crystal	space group	system	theory	remark	result	measured
BiSbSe₂Te	R3m, #160	-	PBE+D3(BJ)	-	computed band gap 0.4 eV	BiSbSe2Te (alloy, R-3m): band gap = 0.16 eV (300 K, onset of infrared transmittance)
LuBiAl₂O₆	P4/mmm, #123	-	DFT-LDA	doubtful	hole mass (harmonic mean over directions) 1.021 m_e	-
Al₅BN₆	R3, #146	+1% (0001) biaxial strain	GGA-PBEsol	-	lattice constant a 5.297 Å; lattice constant c 14.43 Å; density 3.266 g/cm³; mean distance to the nearest neighbour 1.767 Å; shortest distance from Al to its first shell of neighbours 1.836 Å; longest distance from Al to its first shell of neighbours 1.957 Å	-
Mg2SiGeO6	Cm	+1.12% shear strain between [010] and [100]	DFT-LDA	-	mean electron effective mass 0.37 m_e	-
MgCdZnSe3	P3m1	-	GGA-PBEsol	-	elastic constant C13 36.52 GPa; elastic constant C33 90.80 GPa; elastic constant C44 15.09 GPa; Poisson's ratio (Hill average) 0.350; longitudinal speed of sound in a polycrystal 4.035 km/s; transverse speed of sound in a polycrystal 1.940 km/s	-
L12 YPt₃	-	-	PET-OMat-S (machine-learned potential)	-	volume 17 Å³/atom	volume = 16.93 Å³/atom (diffraction)
MoSi3C4	P3m1	-	DFT-LDA	doubtful: it includes the strain energy of another functional's geometry	formation energy 0.1 eV/atom	-
Al₂PAs	R3m, #160	-	rSCAN	-	hole mass (harmonic mean over directions) 0.304 m_e	-
LiMnSeTe	Cm, #8	-	GGA-PBEsol	-	lattice constant a 7.765 Å; lattice constant b 3.308 Å; lattice constant c 8.127 Å; density 4.630 g/cm³; mean distance to the nearest neighbour 2.506 Å; β of the conventional cell 112.7 °	-
Mg₃Zn₂CdS₃Se₃	P31m, #157	under uniaxial strain of -1.2% in the [0001] direction	PET-OMAD-S (machine-learned potential)	-	volume 23 Å³/atom	-
InLiO	P4/mmm, #123	under 5 GPa pressure	DFT-LDA	-	lowest optical phonon at the zone centre (negative if imaginary) 78.27 cm⁻¹	-
KBaHfNbO6	F-43m	-	r2SCAN meta-GGA	-	formation energy -3.3 eV/atom	-
MnFe₃	Pm3̄m, #221	+1% (001) biaxial strain	MEAM (force field)	-	volume 12 Å³/atom	-
rhombohedral GeSe	R3m, #160	-	GGA-PBE	-	lowest optical phonon at the zone centre (negative if imaginary) 100.2 cm⁻¹	-
AuInSSe	I2₁2₁2₁, #24	-	MACE-MPA-0 (machine-learned potential)	-	volume 26 Å³/atom	-
LiAlTaP3	Ama2	-	GGA-PBEsol	-	volume 19 Å³/atom	-